Nb₂AlC MAX phase (space group P6₃/mmc, no. 194) by B3LYP → V/N 14.9 Å^3/atom
chalcopyrite LiGaTe₂ by vdW-DF-cx → V/N 29.8 Å^3/atom
cubic Laves phase LaRh₂ by PET-OMat (a learned potential that was trained on PBE), at its own relaxed structure and not DFT's → V/N 19.0 Å^3/atom [experiment: volume = 18.63 Å³/atom (diffraction)]
wurtz-stannite AgCd₂GaS₄ by rVV10 → V/N 24.2 Å^3/atom [experiment: volume = 23.30 Å³/atom (293 K, diffraction)]
Heusler Co2MnSi (space group Fm-3m) by vdW-DF-cx → V/N 10.8 Å^3/atom [experiment: volume = 11.09 Å³/atom (diffraction)]
LuNi₂B₂C (space group I4/mmm, no. 139) by LDA → V/N 10.0 Å^3/atom
NbS2Cl2 (space group C2/m) by revTPSS (remark: it relaxed far from the starting structure) → V/N 28.8 Å^3/atom [experiment: volume = 21.75 Å³/atom (diffraction)]
Cr₅Ge₃ (space group I4/mcm, no. 140) by PBE → V/N 13.0 Å^3/atom
B2 LaMg by r²SCANh → V/N 31.6 Å^3/atom [experiment: volume = 31.29 Å³/atom (diffraction)]
D022 TaAl3 (space group I4/mmm) by revTPSS → V/N 15.6 Å^3/atom [experiment: volume = 15.75 Å³/atom (293 K, diffraction)]
cotunnite-type ThS₂ by PET-MAD (a learned potential that was trained on r²SCAN), at its own relaxed structure and not DFT's → V/N 22.2 Å^3/atom [experiment: volume = 22.29 Å³/atom (diffraction)]
Gd(NO₃)(OH)₂ (space group P2₁, no. 4) by rev-vdW-DF2 → V/N 10.0 Å^3/atom [experiment: volume = 10.11 Å³/atom (296 K, diffraction)]